Q: What does PBE0-1/3+SOC give for K₃Na₂AgTe₃ (Amm2, orthorhombic)?
A: The volume is 32.1 Å³ per atom.

Task: estimate the r2SCAN result for palmierite-type Ba₃Nb₂O₈ (R3̄m, rhombohedral).
Answer: volume 17.4 Å³ per atom
In experiments on Ba3Nb2O8 (R-3m), the volume is 17.29 Å³/atom (diffraction).

Task: estimate the HSE06 result for Cd₆Te₅Se (Cm, monoclinic).
Answer: volume 34.2 Å³ per atom

Task: estimate the r2SCAN result for anatase-type ZrO₂ (I4₁/amd, tetragonal) (+1.2% equibiaxial strain in (110)).
Answer: volume 14.5 Å³ per atom
When unstrained ZrO2 (P21/c) is measured, the volume is 11.73 Å³/atom (298 K, diffraction).

Task: estimate the r2SCAN result for CrNb₂CN₂ (Immm, orthorhombic) (+3% equibiaxial strain in (010)).
Answer: volume 10.9 Å³ per atom

Task: estimate the r2SCAN result for BeO2 (Pa-3) (+1% biaxial strain in the (001) plane).
Answer: volume 6.6 Å³ per atom

Q: What does revPBE0 give for ordered MgSe₀.₅Te₀.₅ (P3m1, trigonal)?
A: The volume is 30.3 Å³ per atom.

Q: What does r2SCAN give for Zn₂SnSiAs₄ (I4̄, tetragonal)?
A: The volume is 23.3 Å³ per atom.

Task: estimate the PET-OMat-S+D3(BJ) (machine-learned potential) result for zircon-type HfSiO₄ (-1.5% equibiaxial strain in (001)).
Answer: volume 10.6 Å³ per atom
When unstrained HfSiO4 (I41/amd) is measured, the volume is 10.73 Å³/atom (diffraction).

Task: estimate the LDA result for Be₄CdTe₅ (I4̄m2, tetragonal) (uniaxially strained by +1.6% along [001]).
Answer: volume 23.8 Å³ per atom

Task: estimate the PBEsol result for Zr3Li3Cu2 (P-62m).
Answer: volume 18.1 Å³ per atom

Task: estimate the LDA result for PtAu (Pmma, orthorhombic).
Answer: volume 15.8 Å³ per atom

Q: What does r2SCAN+rVV10 give for Hf4S5Te3 (P3m1)?
A: The volume is 25.5 Å³ per atom.

Task: estimate the r2SCAN result for ordered Sn₀.₂₅Si₀.₂₅Ge₀.₅ (P4̄m2, tetragonal).
Answer: volume 24.7 Å³ per atom

Q: What does PBEsol give for Ir₃Si (I4/mcm, tetragonal)?
A: The volume is 13.6 Å³ per atom.

Q: What does HSE06 give for ordered Ti₀.₇₅Hf₀.₂₅Zn (P4/mmm, tetragonal)?
A: The volume is 16.0 Å³ per atom.

Q: What does MACE-MPA-0 (machine-learned potential) give for Ag₂HgSiS₃Te (Cm, monoclinic)?
A: The volume is 25.4 Å³ per atom.

Task: estimate the HSE06 result for CaInFeF6 (P312).
Answer: volume 18.4 Å³ per atom

Task: estimate the r2SCAN+D3(BJ)-ATM result for BeZnTe₂ (P4̄m2, tetragonal).
Answer: volume 25.2 Å³ per atom

Q: What does r2SCAN+D3(BJ) give for BaKAuF6 (C2)?
A: The volume is 18.9 Å³ per atom.

Task: estimate the optPBE-vdW result for PdCu₂ (C2/m, monoclinic).
Answer: volume 13.4 Å³ per atom

Q: What does HSE06 give for Cs₂ZnSnCl₆ (Fm3̄m, cubic)?
A: The volume is 29.8 Å³ per atom.

Task: estimate the PET-OMAD-S (machine-learned potential) result for W₂MoSi₆ (C222, orthorhombic).
Answer: volume 13.3 Å³ per atom

Q: What does PBEsol+D3 give for K₂CdO₂ (I4/mmm, tetragonal)?
A: The volume is 20.1 Å³ per atom.
When K2CdO2 (Pbcn) is measured, the volume is 19.20 Å³/atom (diffraction).

Task: estimate the r2SCAN result for Mo₂Cr₃Fe (R3̄m, rhombohedral) (uniaxially strained by +3% along [112̄0]).
Answer: volume 12.7 Å³ per atom

Task: estimate the r2SCAN result for ZnZrBi (P4/nmm).
Answer: volume 22.8 Å³ per atom

Task: estimate the PBEsol+D3(BJ) result for BaZnO₂ (Cmcm, orthorhombic) (+1% equibiaxial strain in (010)).
Answer: volume 15.2 Å³ per atom
In experiments on unstrained BaZnO2 (P3121), the volume is 16.84 Å³/atom (diffraction).

Task: estimate the PBEsol result for FeIr₃ (P2/m, monoclinic).
Answer: volume 13.5 Å³ per atom

Q: What does LDA give for Sc₂ZrGaC (P4/mmm, tetragonal)?
A: The volume is 16.9 Å³ per atom.

Task: estimate the r2SCAN+rVV10 result for ordered Ga₀.₆₂₅In₀.₃₇₅P (P3m1, trigonal).
Answer: volume 22.1 Å³ per atom

Q: What does HSE06 give for LaNi3Rh2 (Cmmm)?
A: The volume is 15.2 Å³ per atom.

Task: estimate the vdW-DF3-opt1 result for Sr2PtH4 (I4/mmm) (-1% biaxial strain in the (001) plane).
Answer: volume 13.9 Å³ per atom